DFT results

Li3LaPSb (P3m1), on the lattice of Li3LaPAs
functional: DFT-HSE06
theoretical band gap E_g: 0.3 eV

Ni2NH (P-4m2), at 4 GPa
functional: DFT-r2SCAN
Fermi-surface average of v_F: 1.784 10⁵ m/s

ordered AlTe0.25Se0.25S0.5 (P3m1)
functional: PBE+D3(BJ)
remark: doubtful: the gap is so narrow that the bands may be inverted
hole eff. mass (directional harmonic avg.): 0.300 mₑ

Cs2LiTe3 (Cmcm)
functional: DFT-PBEsol
theoretical density: 4.026 g/cc
average nearest-neighbor distance: 3.152 Å
unit-cell parameter a: 15.90 Å
unit-cell edge length b: 11.09 Å
lattice parameter c: 6.135 Å
Cs-site bond length averaged over the 6 nearest neighbours: 3.810 Å

ordered Ge0.5Si2Sn0.5C2 (Imm2), (001)-plane biaxial strain: +1%
functional: DFT (LDA)
average volume per atom: 13 Å³/atom

BaCd2P2 (P-3m1), (0001)-plane biaxial strain: -2.4%
functional: GW (G0W0 from PBE)
theoretical E_g (direct): 1.172 eV
experiment: unstrained BaCd2P2 (P-3m1): band gap = 1.46 eV (powder, photoluminescence)

ScZnInO4 (R3m), (11-20)-plane biaxial strain: +0.75%
functional: MACE-MPA-0 (machine-learned potential)
E_strain: 0.894 meV per atom
average of the two in-plane principal stresses (tension taken as positive): 1.455 GPa

Pt6ZnAl (P4/mmm), constrained to the Pt6ZnSn lattice
functional: DFT-PBE
average nearest-neighbor distance: 2.807 Å
Al-site bond length averaged over the 12 nearest neighbours: 2.815 Å

NbAs (niobium monoarsenide) (Fm-3m)
functional: DFT-r2SCAN
average volume per atom: 18 Å³/atom
experiment: NbAs (I41md): volume = 17.39 Å³/atom (diffraction)

InAl2P2As (Imm2), on the lattice of GaAl2P2As
functional: DFT-PBEsol
average nearest-neighbor distance: 2.363 Å
In-site bond length averaged over the 4 nearest neighbours: 2.500 Å

antiperovskite Mn3PdN (Pm-3m)
functional: DFT-PBEsol
remark: not the ground state
average volume per atom: 11 Å³/atom
experiment: volume = 12.60 Å³/atom (diffraction)

ordered W0.5Mo0.5Se1.75Te0.25 (Pm), (100)-plane biaxial strain: +0.75%
functional: GFN1-xTB (tight binding)
remark: doubtful: it relaxed to a cell whose proportions differ from the given one's by over 8%
hole eff. mass (directional harmonic avg.): 0.524 mₑ
E_strain: 1.163 meV per atom
average of the two in-plane principal stresses (tension taken as positive): 1.249 GPa

SnSi3Ge4 (I-42m), +1.2% shear strain between [001] and [110]
functional: HSE06@PBE
theoretical E_g (direct): 1.014 eV

1T-stannic selenide (P-3m1), uniaxial strain ε = +3% along [1-100]
functional: PBE+D3(BJ)
average volume per atom: 26 Å³/atom
experiment: unstrained SnSe2 (P-3m1): volume = 25.74 Å³/atom (diffraction)

Hf2SiN4 (Imma)
functional: DFT-PBEsol
hole eff. mass (directional harmonic avg.): 0.576 mₑ

CdZnO2 (Cm), +0.75% biaxial strain in the (001) plane
functional: DFT-PBE
remark: doubtful: the gap is so narrow that the bands may be crossed or inverted
theoretical E_g (direct): 0.090 eV